Computed values

Y2Al2C3 in R-3m
functional: hybrid DFT (HSE06)
theoretical minimum direct energy gap: 0.63 eV

RbB2PO6 in I-42d
functional: hybrid DFT (HSE06)
theoretical minimum direct energy gap: 7.95 eV
theoretical E_g^SOC: 7.95 eV

barium strontium iridium oxide Ba2SrIr2O9 in P63/mmc, No. 194
functional: hybrid DFT (HSE06)
theoretical minimum direct energy gap: 2.23 eV
D_calc: 7.42 g/cm^3
energy above the convex hull of competing phases: 14 meV/atom

monoclinic GaAlO3 in C2/m
functional: hybrid DFT (HSE06)
theoretical minimum direct energy gap: 5.20 eV
theoretical E_g^SOC: 5.14 eV
experimental value: GaAlO3 (alloy, R-3c): band gap 6.45 eV (film, XPS energy-loss onset)

TiFeRhAl intermetallic in F-43m, No. 216
functional: hybrid DFT (HSE06)
theoretical minimum direct energy gap: 1.29 eV

In2Al3As5 in I-4m2
functional: r²SCANh
theoretical minimum direct energy gap: 1.89 eV
D_calc: 4.59 g/cm^3

LuBeAsTe in P3m1, No. 156
functional: hybrid DFT (HSE06)
theoretical minimum direct energy gap: 1.72 eV

ordered Mg1.5Cd0.5Zn2Si3As6S in P1, No. 1
functional: r²SCANh
theoretical minimum direct energy gap: 2.30 eV
theoretical E_g^SOC: 2.24 eV
energy above the convex hull of competing phases: 43 meV/atom

beta-sulfur trioxide
functional: hybrid DFT (HSE06)
theoretical minimum direct energy gap: 7.18 eV

barium lead silicide BaPbSi in Pmn21, No. 31
functional: DFT (r2SCAN)
theoretical minimum direct energy gap: 0.52 eV

rhombohedral chromium(III) sulfide
functional: hybrid DFT (HSE06)
theoretical minimum direct energy gap: 1.40 eV
experimental value: band gap 0.98 eV (powder, UV-Vis absorption)

potassium barium antimonide KBaSb in F-43m, No. 216
functional: hybrid DFT (HSE06)
theoretical minimum direct energy gap: 1.95 eV

Li2Ti3Pd2AuIn3 in P3m1, No. 156
functional: HSEsol
theoretical minimum direct energy gap: 0.91 eV
theoretical E_g^SOC: 0.69 eV
D_calc: 8.27 g/cm^3

lanthanum zinc antimonide LaZn3Sb3 in R-3, No. 148
functional: HSEsol
theoretical minimum direct energy gap: 0.58 eV
theoretical E_g^SOC: 0.25 eV
D_calc: 6.28 g/cm^3
energy above the convex hull of competing phases: 16 meV/atom

palladium(II) bromide in R-3, No. 148
functional: hybrid DFT (HSE06)
theoretical minimum direct energy gap: 2.38 eV

magnesium palladium oxide MgPd3O6 in Cmmm, No. 65
functional: hybrid DFT (HSE06)
theoretical minimum direct energy gap: 1.34 eV

strontium lanthanum niobium oxide Sr2La3Nb3O14 in C2, No. 5
functional: hybrid DFT (HSE06)
theoretical minimum direct energy gap: 4.82 eV
D_calc: 5.70 g/cm^3
energy above the convex hull of competing phases: 18 meV/atom

barium nickel oxide BaNiO2 in Cmcm, No. 63
functional: r²SCAN+U+rVV10
theoretical minimum direct energy gap: 1.64 eV

SrTiSiO5 in C2/c, No. 15
functional: PBE0
theoretical minimum direct energy gap: 5.41 eV
D_calc: 4.17 g/cm^3

Zn2In2RhVO9 in C2/m, No. 12
functional: hybrid DFT (HSE06)
theoretical minimum direct energy gap: 1.22 eV
D_calc: 5.96 g/cm^3
energy above the convex hull of competing phases: 101 meV/atom

vanadium pentoxide in Pnma, No. 62
functional: hybrid DFT (HSE06)
theoretical minimum direct energy gap: 3.72 eV
experimental value: V2O5 (Pmmn): smallest direct gap 2.3 eV (powder, diffuse reflectance)

cesium phosphate in Pnma, No. 62
functional: hybrid DFT (HSE06)
theoretical minimum direct energy gap: 5.19 eV

Pb7Sb2F20 in P21/m
functional: hybrid DFT (HSE06)
theoretical minimum direct energy gap: 5.81 eV
theoretical E_g^SOC: 5.41 eV

aluminum rhodium oxide Al4Rh2O9 in P-3c1, No. 165
functional: hybrid DFT (HSE06)
theoretical minimum direct energy gap: 3.85 eV
theoretical E_g^SOC: 3.83 eV
D_calc: 5.56 g/cm^3
energy above the convex hull of competing phases: 58 meV/atom

La2(N3)NF2 in C2/m
functional: r²SCANh
theoretical minimum direct energy gap: 3.01 eV
theoretical E_g^SOC: 3.01 eV
D_calc: 4.61 g/cm^3
energy above the convex hull of competing phases: 164 meV/atom

KFeOS in Cmcm, No. 63
functional: hybrid DFT (HSE06)
theoretical minimum direct energy gap: 3.03 eV

NaCaLaZn3O6 in P212121, No. 19
functional: hybrid DFT (HSE06)
theoretical minimum direct energy gap: 3.81 eV

silicon carbide in P-3m1, No. 164
functional: hybrid DFT (HSE06)
theoretical minimum direct energy gap: 3.67 eV
D_calc: 3.19 g/cm^3
energy above the convex hull of competing phases: 96 meV/atom
experimental value: SiC (3C, F-43m): smallest direct gap 6.0 eV (298 K); SiC (hexagonal, P63mc): density 3.17 g/cm³ (single crystal, specific gravity)

ordered Sn0.5Ge0.5Se0.25S0.75 in Pm, No. 6
functional: hybrid DFT (HSE06)
theoretical minimum direct energy gap: 1.53 eV
theoretical E_g^SOC: 1.07 eV

silver copper scandium selenide AgCu2Sc3Se6 in C2/m, No. 12
functional: hybrid DFT (HSE06)
theoretical minimum direct energy gap: 1.88 eV

Pt2GeP2S in Pm, No. 6
functional: hybrid DFT (HSE06)
theoretical minimum direct energy gap: 1.48 eV
D_calc: 9.29 g/cm^3
energy above the convex hull of competing phases: 54 meV/atom

BaSrAuSb in P4/nmm
functional: r²SCANh
theoretical minimum direct energy gap: 1.52 eV
D_calc: 6.86 g/cm^3
energy above the convex hull of competing phases: 18 meV/atom